Computed values

VPtGe [No. 11], biaxially strained by +3% in the (100) plane | PET-OMat-S (machine-learned potential) | volume: 15.2 Å³ per atom
Ti3N [No. 167] | DFT-PBEsol | elastic constant C33: 290.5 GPa | elastic constant C44: 88.66 GPa | Poisson's ratio (Hill average): 0.282 | longitudinal speed of sound in a polycrystal: 7.596 km/s | transverse speed of sound in a polycrystal: 4.188 km/s | elastic Debye temperature: 584.6 K
InGa2P2As [No. 119] | optB88-vdW | computed band gap: 0.42 eV
NS2O [No. 2] | r2SCAN+D3(BJ) | lowest optical phonon at the zone centre (negative if imaginary): 36.89 cm⁻¹
Ca2C3 [No. 12] | DFT-r2SCAN | mean distance from the Ca site to its 6 nearest neighbours: 2.632 Å
rock-salt aluminum nitride | DFT-PBEsol (remark: without LO-TO splitting) | highest zone-center phonon: 464 cm⁻¹; vs measured: AlN (F-43m): highest zone-centre phonon 646 cm⁻¹ (film, infrared spectroscopic ellipsometry)
Mn4Co3Ni [P4/mmm] | DFT-HSE06 (remark: doubtful: the cell isn't fully relaxed) | computed band gap: 0.00 eV
Sc4PSe3 [No. 221] | DFT-r2SCAN (remark: doubtful) | density of states within about 0.2 eV of the Fermi level: 0.482 states/eV per atom
Sc2AlN3 [No. 10] | DFT-HSE06 | computed band gap: 1.43 eV
Ca3Sc4O9 [No. 146] | rigid-ion Morse (force field) | volume: 13.0 Å³ per atom
LuOs2Al2B [No. 123] | PET-OMat-S (machine-learned potential) | bulk modulus: 160 GPa
LaPt3B [No. 99] | DFT-PBEsol | elastic constant C33: 269.2 GPa | elastic constant C44: 60.03 GPa | Drude plasma energy (mean over directions): 3.584 eV | Drude plasma energy (in the basal plane): 3.570 eV | Drude plasma energy (along c): 3.611 eV | resistivity times mean free path, ρλ (mean over directions): 31.98 10⁻¹⁶ Ω m²
HfZr3CN2 [No. 44] | DFT-HSE06 | density of states within about 0.2 eV of the Fermi level: 0.495 states/eV per atom
D019 Fe3Ga, biaxially strained by -0.8% in the (10-10) plane | DFT-PBEsol | lowest optical phonon at the zone centre (negative if imaginary): 137.4 cm⁻¹
Ir3Co [No. 221], in the unit cell of Ir3Rh | DFT (LDA) (remark: doubtful) | mean Fermi velocity: 3.550 10⁵ m/s
ordered LuSi0.75Ge0.25S [No. 121] | MACE-MPA-0 (machine-learned potential) | formation energy: -1.30 eV per atom
ordered Sc0.4Ga0.4In0.2N [No. 71] | DFT-r2SCAN | formation energy: -0.86 eV per atom
Hf4CO [No. 10] | DFT-HSE06 | computed band gap: 0.00 eV
CoNi2Al3 [No. 164] | DFT-PBEsol | phonon-limited resistivity at 300 K: 8.7 μΩ cm
NaSc2NbO6 [No. 146] | EV93 | hole mass (harmonic mean over directions): 2.658 m_e
KRb3Br2Cl2F4 [Amm2] | DFT (LDA) | hole mass (harmonic mean over directions): 2.554 m_e
ordered Mo1.5W0.5IrNi [No. 42] | DFT-r2SCAN | mean distance from W to its 12 nearest neighbours: 2.704 Å
MgGa2Se3Te [No. 1], uniaxially strained by +1.5% along [010], zero transverse strain | DFT-PBEsol | lowest optical phonon at the zone centre (negative if imaginary): 65.06 cm⁻¹ | mean electronic relative permittivity: 7.409 | long-wavelength refractive index (mean over directions): 2.722
MgPt5P [P4/mmm] | PET-OMat-S (machine-learned potential) | volume: 15.6 Å³ per atom